| formula | symmetry | case | measured | theory | computed band gap [eV] |
|---|---|---|---|---|---|
| ordered Sr0.5Ca0.5O | I41/amd, #141 | -1.5% uniaxial deformation along [110] | - | r2SCAN | 3.95 |
| In3GaSe3S | R3m, #160 | at 1 gigapascals | - | rVV10 | 0.00 |
| Sn2Ge2SSe3 | Pm, #6 | - | - | MN15-L | 0.94 |
| ordered Cd0.25Zn0.75O | P-4m2, #115 | under uniaxial strain of +1% in the [001] direction, other dimensions fixed | Cd0.25Zn0.75O (alloy, P63mc): band gap = 2.46 eV (film, near-band-edge luminescence) | PBEsol | 0.17 |
| Hf2SnSb3 | P-4m2, #115 | biaxial ε∥ = +2.25%, (100) plane | - | WC | 0.00 |
| ZrPdIn5 | P4/mmm, #123 | - | - | mBEEF | 0.00 |
| 3R-MoS2 | - | at 1 gigapascals | - | vdW-DF-cx | 0.75 |
| CaLaPTe | R3m | - | - | Hartree-Fock | 6.54 |
| LiNbO3-type MgTiO3 | - | +1% uniaxial deformation along [11-20] | unstrained MgTiO3 (R-3): band gap = 3.7 eV (298 K) | DD-r2SCANH | 5.82 |
| Sr4ZnCdBi4 | Cm, #8 | biaxial ε∥ = +1.2%, (001) plane | - | TASK | 0.81 |
| NbSnS2Se2 | P-3m1 | - | - | HSE06+D3(BJ) | 0.00 |
| B7P2Bi3Sb2 | R3m, #160 | at 5 gigapascals | - | r2SCAN | 0.22 |
| Ni3Au2Bi | P-6m2 | - | - | r2SCAN | 0.00 |
| Na2In2OSe3 | C2, #5 | - | - | HISS | 2.72 |
| CoAl2 | P-62m, #189 | - | - | PBEsol+DMFT | 0.00 |
| TiMo3S6Te2 | P3m1, #156 | biaxial ε∥ = -1.5%, (0001) plane | - | HSE06+D3(BJ) | 0.00 |